- monoclinic C20H14S2 [P21/c, monoclinic]: r2SCAN+D3(BJ) volume 9.8 Å3/atom [experiment: volume = 10.11 Å³/atom (93 K, diffraction)]
- TiCo6Al5 [Cmmm]: r2SCAN+rVV10 volume 11.4 Å3/atom
- B2 InLa: r2SCAN+SOC (remark: doubtful: it includes the strain energy of another functional's geometry) E_form -0.65 eV per atom
- Cs2RbBiF6 [Fm-3m]: r²SCAN E_form -2.82 eV per atom
- tetragonal Cl5Cs2Tl [I4mm, tetragonal]: AM05 volume 38.8 Å3/atom [experiment: Cl5Cs2Tl (Pnma): volume = 32.49 Å³/atom (diffraction)]
- cubic BaCuH6Ti [F-43m, cubic]: GGA-PBEsol volume 12.1 Å3/atom
- TiCo5 [F-43m], +2.25% biaxial strain in the (001) plane: EAM (force field) ΔE vs. the undeformed cell 7.634 meV per atom, average in-plane normal stress (+ tensile, − compressive) 4.210 GPa
- Y2AuCu [Fm-3m]: GGA-PBEsol density of states within about 0.2 eV of the Fermi energy 0.559 states/eV per atom, Fermi velocity averaged over the Fermi surface 4.393 10⁵ m/s, G_H 35.84 GPa, Young's modulus (Voigt–Reuss–Hill average) 94.74 GPa, elastic tensor component C11 130.7 GPa, elastic tensor component C12 67.51 GPa
- Hg2Zn4S2Te3Se [Cm]: DFT-LDA (remark: doubtful: it includes the strain energy of another functional's geometry) E_form -0.35 eV per atom
- cubic CoGaIrZn [F-43m, cubic]: GGA-PBEsol volume 12.6 Å3/atom
- trigonal BeCd7S6Se2 [P3m1, trigonal]: TPSS orientationally averaged effective hole mass (harmonic average) 0.445 mₑ
- triclinic Cd4S4SeZn [P1, triclinic], uniaxially strained by -1.5% along [010]: PET-OMAD-S (machine-learned potential) ΔE vs. the undeformed cell 0.922 meV per atom, σ_uniaxial (tensile > 0) -0.793 GPa
- CClN [I4mm], at 1.5 GPa: BLYP+D3 orientationally averaged effective hole mass (harmonic average) 1.323 mₑ
- orthorhombic Co5Cr2Mn [Cmmm, orthorhombic]: SOGGA E_form 0.00 eV per atom
- SrTa4O11 [P6322], at 16 GPa: HSE calculated min. direct gap 5.498 eV
- tetragonal EuHg4Sn4Sr [P4mm, tetragonal]: r²SCAN E_form -0.31 eV per atom
- tetragonal Mg4P2PbSb2 [P4/mmm, tetragonal]: PET-OMat-S (machine-learned potential) E_form -0.23 eV per atom
- monoclinic Al2LuMg3N3O3 [C2/m, monoclinic]: r2SCAN+D3(BJ) volume 9.7 Å3/atom
- CoRhPt4 [Cmmm]: GGA-PBEsol E_form -0.05 eV per atom
- triclinic O8V2W [P1, triclinic], ordered, space group P1, 75% unlike pairs: PET-OMat-S (machine-learned potential) G_H 45.51 GPa, Young's modulus (Voigt–Reuss–Hill average) 113.9 GPa, Γ-point frequency of the computational cell's topmost phonon branch 998.5 cm^-1, relative energy vs. the Cm ordering with 20% heteroatomic pairs 19.28 meV per atom, VRH Poisson's ratio 0.251, polycrystalline longitudinal elastic wave velocity v_l 5.400 km s⁻¹
- C13H9BrN2O2Se [P21/c]: rVV10 E_form -0.11 eV per atom
- SnS2, sheet, +1% biaxial strain in its plane: r²SCAN calculated min. direct gap 2.203 eV
- Cd3Hg2STe4 [R3m]: vdW-DF-C09 E_form -0.26 eV per atom
- tetragonal Au3Cu4Si [P4/mmm, tetragonal], at p = 3 GPa: TM density of states within about 0.2 eV of the Fermi energy 0.301 states/eV per atom